r²SCAN gives LaFeGe (P-1) a theoretical band gap of 0.0 eV.
r2SCAN+rVV10 predicts that a neutral Cd vacancy in MgCd7Te8 (F-43m) (Cd-rich) has a formation energy of 2.9 eV.
r²SCAN predicts that Mn2Al5 (P6_3/mmc) has a minimum site-exchange energy of two unlike atoms of 1.31 eV.
r²SCAN gives ScNi4P3 (P4/mmm) a volume of 12 Å³/atom.
r2SCAN+rVV10 gives MgPbP2 (I-42d) a mass density of 4.66 g/cm^3, a formation energy ΔE_cp relative to the most competing phases of 212 meV/atom and a cohesive energy per atom of 3.20 eV per atom.
the study of a defect (r2SCAN, against HSE06's band edges) gives Co on Sn's site in Ti2SnO6 (P-31m) a defect formation enthalpy at mid-gap E_F under the growth conditions most favourable to the defect of 1.89 eV.
r2SCAN+rVV10 predicts that a neutral Te vacancy in Tb2PbTe (I41/amd) (Te-rich) has a formation energy of 4.6 eV.
r²SCAN gives Na2CdGe2Se6 (Cc) a total magnetic moment per atom of 0.0 μ_B/atom.
r²SCAN gives InGeTe2 (R-3m) a mass density of 6.48 g/cm^3, a formation energy ΔE_cp relative to the most competing phases of 124 meV/atom, a cohesive energy per atom of 2.89 eV per atom and a N(E_F) of 0.39 per eV per atom.
RPBE predicts that the Pt3SnBi5 (0001) surface (P31m) has an O adsorption energy (RPBE) of 1.48 eV, a RPBE-calculated adsorption energy E_ads for CO of -0.01 eV and a ΔE(*O) − ΔE(*CO) (GGA-RPBE) of 1.49 eV.
HSE gives RbSbSe2 (P-1) a theoretical direct band gap of 2.29 eV.
PBE0 predicts that Sr24Ca7PtO32 (Amm2) has a theoretical band gap of 3.8 eV.
r²SCAN gives cinnabar-type HgSe (P3221) a bulk modulus B_0 of 16 GPa. In the lab, HgSe (zinc blende, F-43m) shows a bulk modulus of 51.6 GPa (high-pressure elastic constant measurement).
r²SCAN predicts that Pb3TeO6 (C2/m) has an energy of the lowest opposite-spin conduction state above the conduction band minimum of 0.00 eV, an energy of the next band above the CBM at the same k-point, relative to the CBM of 1.53 eV, a minimum energy spacing between the highest and second-highest valence bands near the band edge of 0.70 eV, a m_h* along the lightest direction of 0.72 mₑ, a m_h* along the heaviest direction of 4.47 mₑ and a magnitude of the exchange splitting of the valence band edge of 0.00 eV.
HSE gives Al27Sb26N (P1) a theoretical band gap of 1.2 eV.
r²SCAN gives SmPt3Zn2 (P6/mmm) an E_f of -0.9 eV per atom.